Calculated properties

With WC, we obtain for cesium hexaiodoplatinate(IV) (Fm-3m, cubic) a volume of 37.9 Å³ per atom. In experiments on Cs2PtI6 (Fm-3m), the volume is 38.59 Å³/atom (diffraction).
Calculations on GaAlP2 (P3m1) (at 5 GPa) with r²SCAN yield a volume of 19.6 Å³ per atom.
With MACE-MPA-0 (machine-learned potential), we obtain for NiSi3P4 (I-42m, tetragonal) a volume of 17.4 Å³ per atom. Experimentally, NiSi3P4 (I-42m) has a volume of 17.22 Å³/atom (diffraction).
Calculations on PtRhNiAl3 (P3m1, trigonal) with LAK yield a volume of 13.5 Å³ per atom.
With PBEsol, we obtain for ZnB12C2 (R-3m, rhombohedral) a volume of 7.7 Å³ per atom.
With MACE-MPA-0 (machine-learned potential), we obtain for TiNb3Co4 (P4/mmm, tetragonal) (+2% biaxial strain parallel to (001)) (remark: doubtful: it relaxed to a cell whose proportions differ from the given one's by over 8%) a volume of 14.4 Å³ per atom.
With rigid-ion Morse (force field), we obtain for SrTiO3 (Imma) (-2.4% biaxial strain in the (001) plane) (remark: doubtful) a volume of 11.7 Å³ per atom. When unstrained SrTiO3 (Pm-3m) is measured, the volume is 11.91 Å³/atom (diffraction).
With PBE, we obtain for RuNiAg2 (P4/mmm) a volume of 15.1 Å³ per atom.
Calculations on Cd2Zn3S3Te2 (R3m, rhombohedral) with Stillinger-Weber (force field) yield a volume of 25.0 Å³ per atom.
With PET-OMAD-S (machine-learned potential), we obtain for Hf2MoRu3Si3 (Amm2, orthorhombic) a volume of 14.8 Å³ per atom.
Calculations on rock-salt zirconium(IV) carbide with PBE yield a volume of 13.1 Å³ per atom. In experiments on it, the volume is 12.98 Å³/atom (298 K, diffraction).
Calculations on FePtNi (P3m1) with EAM (force field) yield a volume of 12.1 Å³ per atom.
Calculations on B2 MgY (Pm-3m, cubic) with CHGNet 0.3.0 (machine-learned potential) yield a volume of 27.5 Å³ per atom. Experimentally, it has a volume of 27.65 Å³/atom (diffraction).
With PBE+U, we obtain for CaPb2V2O7 (Cmc2_1, orthorhombic) a volume of 13.8 Å³ per atom.
Calculations on KGeAsCl2 (P-6m2, hexagonal) (at a pressure of 1.5 GPa) with PBE yield a volume of 28.6 Å³ per atom.
With SevenNet-l3i5 (machine-learned potential), we obtain for TiHfGe2Si2 (C2, monoclinic) a volume of 16.2 Å³ per atom.